rhombohedral O$_{6}$PbSn$_{2}$Sr in R3, uniaxial strain ∥ [0001]: -0.8% by r2SCAN → mean transverse strain ε$_{trans}$ 0.178 %
orthorhombic Ca$_{2}$FP in Pmmn, under biaxial strain of +2% in the (001) plane by PBEsol+D3 → atomic volume 21 Å³/atom
tetragonal Ge$_{2}$IrLaPd in I$\bar{4}$m2 by LAK → density of states within about 0.2 eV of the Fermi energy 0.736 states/eV per atom
orthorhombic CdCuO$_{4}$V in Cmcm by PBEsol → atomic volume 12 Å³/atom; vs measured: volume 12.72 Å³/atom (diffraction)
InGa4P3As2 in R3m, +1.5% uniaxial strain along [11-20] by HSE06 (remark: without LO-TO splitting) → highest-frequency Γ mode without LO–TO splitting 383 cm^-1
rhombohedral In$_{3}$Mg$_{2}$ in R$\bar{3}$m by HISS (remark: without LO-TO splitting) → highest-frequency Γ mode without LO–TO splitting 236 cm^-1
monoclinic AgAl$_{5}$ in C2/m by EAM (force field) (remark: without LO-TO splitting) → highest-frequency Γ mode without LO–TO splitting 292 cm^-1
triclinic silver(II) triflate (AgC$_{2}$S$_{2}$O$_{6}$F$_{6}$) in P$\bar{1}$ by r²SCAN+D3(BJ) → density of states within about 0.4 eV of the Fermi energy 0.134 states/eV per atom
tetragonal Hf$_{4}$Si$_{4}$TaW$_{3}$ in I$\bar{4}$2m by PBEsol (remark: doubtful: the cell and its end members may not have kept one structure) → HfTaSi–HfWSi mixing energy (P4/nmm endmembers as reference) -14.95 meV per atom
monoclinic Au$_{8}$CuMn$_{3}$ in C2/m by r2SCAN → mean Cu–neighbor distance (12 nearest neighbors) 2.880 angstrom, mean Mn–neighbor distance (12 nearest neighbors) 2.906 angstrom
Co2PbGe2 in P-3m1 by PBEsol → B$_{0}$ 123 GPa
orthorhombic AlPt$_{2}$Sc$_{3}$ in Immm, under biaxial strain of -1% in the (001) plane by r²SCAN+SOC → atomic volume 19 Å³/atom
hexagonal Al$_{5}$Rh in P$\bar{6}$2m by LDA → density of states within about 0.2 eV of the Fermi energy 0.547 states/eV per atom
rhombohedral AlGa$_{2}$N$_{4}$Sc in R$\bar{3}$m by PBEsol → hole effective mass m$_{h}$* harmonically averaged over directions 0.700 m_0, polycrystalline shear modulus in the Voigt-Reuss-Hill approximation 136.8 GPa, modulus of elasticity (Hill average) 343.1 GPa, elastic stiffness c11 470.8 GPa, elastic stiffness c12 133.2 GPa
rocksalt barium telluride by r2SCAN → polycrystalline shear modulus in the Voigt-Reuss-Hill approximation 17.98 GPa, modulus of elasticity (Hill average) 45.13 GPa, elastic stiffness c11 72.97 GPa, elastic stiffness c12 9.60 GPa, elastic stiffness c44 12.07 GPa, Poisson's ratio (Hill) 0.255
tetragonal CaIn$_{3}$Zn in I4mm by r2SCAN → atomic volume 25 Å³/atom